First-principles data

| Formula | Space group | Case | Theory | Calculated bandgap energy [eV] | expt. |
|---|---|---|---|---|---|
| Mg2Hg2ZnS5 | R3m, rhombohedral | -0.75% biaxial strain in the (11-20) plane | DFT-r2SCAN | 0.91 | - |
| Cd4Zn4S7Se | P3m1 | - | MN15 | 3.08 | - |
| Li2TiN2 | P-3m1 | +1.2% uniaxial strain along [1-100] | rev-vdW-DF2 | 0.86 | - |
| zinc metagermanate (ZnGeO3) | C2/m, monoclinic | - | DFT-HSE06 | 3.47 | - |
| In2Ga2S3Se | Cm, monoclinic | +1% biaxial strain in the (100) plane | EV93 | 1.33 | - |
| InGa4N5 | Imm2 | on the lattice of InAl4N5 | r2SCAN+rVV10 | 1.71 | InGa4N5 (alloy, P63mc): band gap 2.58 eV (film, 51 nm, band-edge photoluminescence peak) |
| LaZrCo2Ge2 | P-3m1, trigonal | - | WC | 0.00 | - |
| V3Cu | Cmmm, orthorhombic | - | DFT-r2SCAN | 0.00 | - |
| Au2TiAl | Fm-3m, cubic | on the lattice of Zr2TiAl | DFT-HSE06 | 0.00 | - |
| MgCd5Se6 | C222 | - | DFT-HSE06 | 1.83 | - |
| Cs4PI | R-3m, rhombohedral | - | DFT-HSE06 | 0.46 | - |
| TiCu3 | Fm-3m, cubic | on the lattice of VCu3 | r2SCAN+SOC | 0.00 | - |
| ordered Zn0.25Hg0.75Se | R3m, rhombohedral | - | B3LYP | 0.38 | - |
| RbSrCO3F | P-6m2, hexagonal | - | rSCAN | 4.75 | - |
| AgAlO2 | P63/mmc | - | mBJ | 2.29 | AgAlO2 (Pna21): band gap 2.95 eV (powder) |
| Y3Mg2In | P4/mmm, tetragonal | on the lattice of Y3Ag2In | MN15-L | 0.00 | - |
| TiRhCu | C2/c, monoclinic | - | DFT-r2SCAN | 0.00 | - |
| AgY4Ga3 | P4/mmm | - | DFT-HSE06 | 0.00 | - |
| Sc5Nb2O12 | C2/m, monoclinic | -0.5% biaxial strain in the (100) plane | DFT-HSE06 | 0.00 | - |
| Ga5AlP2As4 | R3, rhombohedral | +3.6% uniaxial strain along [1-100] | r2SCAN+D3(BJ) | 0.95 | - |
| wurtzite cadmium oxide | - | - | HISS | 1.88 | CdO (Fm-3m): optical gap 2.3 eV |
| Ti2W | I4/mmm, tetragonal | +1.5% biaxial strain in the (001) plane | HISS | 0.00 | - |
| YMoN3 | Ama2, orthorhombic | -1.5% biaxial strain in the (010) plane | DFT-PBEsol | 0.91 | - |
| Ni2PdSn | P63/mmc, hexagonal | - | LAK | 0.00 | - |